Calculated properties

[r2SCAN meta-GGA] barium metasilicate (P212121): volume = 16.1 Å3/atom
[r2SCAN meta-GGA] TiNb10VB24 (P-6m2): volume = 9.1 Å3/atom
[r2SCAN meta-GGA] Zn4Ta2O9 (P-3c1): volume = 10.9 Å3/atom
[r²SCAN+rVV10] wurtzite-stannite Cu2CdSiS4: volume = 18.9 Å3/atom; vs measured: volume 19.24 Å³/atom (diffraction)